DFT results

Calculations on NaTlIn$_{2}$Cl$_{4}$ (sodium thallium indium chloride) [P2/m, No. 10] with DFT (PBEsol) (remark: without LO-TO splitting) yield a highest-frequency Γ mode without LO–TO splitting of 170 cm^-1. Calculations on Pb$_{4}$Hf$_{3}$O$_{10}$ (lead hafnium oxide) [I4/mmm, No. 139] with r2SCAN meta-GGA yield a harmonic mean of the directional hole effective masses of 0.634 m_0. In experiments on YTaO4 (C2/c), the optical gap is 5.0 eV (single crystal, absorption edge from Tauc plots of polarized transmittance). Calculations on M-YTaO4 [C2/c] with DFT-LDA yield a calculated lowest direct bandgap of 4.024 eV. Calculations on HfGe2SSe5 [Cm] with HSE06+D3 yield a Hf-site bond length averaged over the 6 nearest neighbours of 2.654 Å. With PET-MAD-S 1.6+D3(BJ) (machine-learned potential), we obtain for POI$_{3}$ [Pmn2$_{1}$, No. 31] (under uniaxial strain of +1% in the [001] direction) a cell volume per atom of 37.0 Å3/atom. Calculations on Fr$_{3}$RbNa$_{2}$BiAs [P3m1, No. 156] with r2SCAN meta-GGA yield a formation enthalpy of -0.43 eV/atom. Calculations on Na$_{2}$ZrSO$_{6}$ [R$\bar{3}$, No. 148] with MACE-MPA-0 (machine-learned potential) yield a frequency of the lowest Γ-point optical mode (negative values denote imaginary frequencies) of 50.94 cm^-1. With vdW-DF-cx, we obtain for intermetallic CaTaNbIr$_{3}$ [I4/mmm, No. 139] (remark: doubtful: it includes the strain energy of another functional's geometry) a formation enthalpy of -0.44 eV/atom. Measurements on MgH2 (Pbcn) find a = 4.521, b = 5.438, c = 4.934 Å (295 K, powder diffraction, on the paper's own axes). Measurements on unstrained MgH2 (tetragonal, P42/mnm) find a density of 1.45 g/cm³ (298 K). Calculations on γ-MgH2 [Pbcn] (+1.6% uniaxial strain along [010]) with HSE06 hybrid DFT yield a unit-cell edge length a of 4.445 Å, a b-axis length of 5.483 Å, a unit-cell edge length c of 4.887 Å, a crystallographic density D$_{x}$ of 1.468 g cm⁻³, a ⟨d$_{NN}$⟩ of 1.911 Å and a shortest center-to-vertex distance in the H coordination polyhedron of 1.911 Å. Calculations on Ba$_{2}$FePtO$_{6}$ (barium iron platinum oxide) [Fm$\bar{3}$m, No. 225] with r2SCAN meta-GGA yield a cell volume per atom of 13.0 Å3/atom. Calculations on Ti$_{3}$Te$_{4}$ (titanium telluride) [R$\bar{3}$, No. 148] (+2% equibiaxial strain in (0001)) with HISS+SOC yield an E$_{strain}$ of 3.201 meV/atom and a mean in-plane stress (negative in compression) of 0.940 GPa. Calculations on V$_{6}$Ga$_{2}$C (vanadium gallium carbide) [P4/mmm, No. 123] with PET-OMat-S (machine-learned potential) (remark: without LO-TO splitting) yield a highest-frequency Γ mode without LO–TO splitting of 692 cm^-1. With DFT (PBEsol), we obtain for LiScZr$_{2}$O$_{6}$ (lithium scandium zirconium oxide) [R3, No. 146] a m$_{e}$* of 2.09 m_0. As measured, HBr (Cmc21) has a = 6.12, b = 5.44, c = 5.614 Å (diffraction, on the paper's own axes). As measured, HBr (cubic, Fm-3m) has a density of 2.78 g/cm³ (100 K). Calculations on hydrogen bromide phase III with r²SCAN+D3(BJ) yield a b-axis length of 5.245 Å, a crystallographic density D$_{x}$ of 3.059 g cm⁻³, a ⟨d$_{NN}$⟩ of 1.450 Å, a shortest center-to-vertex distance in the Br coordination polyhedron of 1.450 Å and a longest center-to-vertex distance in the Br coordination polyhedron of 1.450 Å. Calculations on CsVS$_{2}$O$_{8}$ [C2/m, No. 12] with PET-OMat-S (machine-learned potential) yield a cell volume per atom of 16.4 Å3/atom. Calculations on intermetallic CoAuCu$_{3}$In [P3m1, No. 156] (at the lattice parameters of PdAuCu$_{3}$In) with r2SCAN meta-GGA yield a ⟨d$_{NN}$⟩ of 2.596 Å and a Co-site bond length averaged over the 14 nearest neighbours of 2.829 Å. With vdW-DF2, we obtain for VNb$_{2}$Si$_{2}$C$_{5}$ [P3m1, No. 156] a formation enthalpy of -0.02 eV/atom. Calculations on Hf$_{5}$S$_{4}$ (hafnium sulfide) [I4/m, No. 87] with HSE06 hybrid DFT (remark: doubtful) yield an electronic density of states near the Fermi level (within about 0.2 eV) of 0.301 states/eV per atom. Calculations on intermetallic LiMnAu$_{4}$Zn$_{2}$ [P4/mmm, No. 123] with PET-OMat-S (machine-learned potential) (remark: not the ground state) yield a formation enthalpy of -0.30 eV/atom. With r2SCAN meta-GGA, we obtain for intermetallic VMoCo$_{8}$ [P4/m, No. 83] (remark: doubtful) a formation enthalpy of 0.03 eV/atom. Calculations on SnGeSi$_{6}$ [I$\bar{4}$, No. 82] with TASK yield a m$_{e}$* of 0.27 m_0. Calculations on intermetallic Mn$_{2}$Fe$_{5}$Zn [I4/mmm, No. 139] with HSE12 (remark: doubtful: it relaxed to a cell whose proportions differ from the given one's by over 8%) yield a calculated VBM–CBM gap of 0.00 eV. As measured, YS (Fm-3m) has a density of 4.83 g/cm³. With r2SCAN meta-GGA, we obtain for YS (yttrium monosulfide) [P6$_{3}$/mmc, No. 194] (input structure: wurtzite (B4)) a crystallographic density D$_{x}$ of 3.912 g cm⁻³, a ⟨d$_{NN}$⟩ of 2.688 Å, a unit-cell edge length a of 4.656 Å, a unit-cell edge length c of 5.471 Å and a smallest separation between any yttrium atom and another atom of 2.688 Å. Calculations on Sc3CuAu [P2/m] with DFT (PBEsol) yield a cell volume per atom of 20.3 Å3/atom.